Simulation summary

| Formula | Symmetry | System | Theory | Result | measured |
|---|---|---|---|---|---|
| sodium lutetium telluride NaLuTe2 | R-3m, no. 166 | - | DFT (PBEsol) | volume per atom 30 Å³ per atom | - |
| InGa4PSb4 | I-4, no. 82 | - | DFT (PBEsol) | volume per atom 28 Å³ per atom | - |
| Li2EuGeS4 | I-42m, no. 121 | - | HSE06 hybrid DFT | calculated bandgap energy 1.7 eV | optical gap 2.54 eV (reported as an indirect gap, at an unstated temperature) |
| MgSnPSb | I212121, no. 24 | with the lattice vectors of MgSnPAs | r2SCAN meta-GGA | hole eff. mass (directional harmonic avg.) 0.232 m0 | - |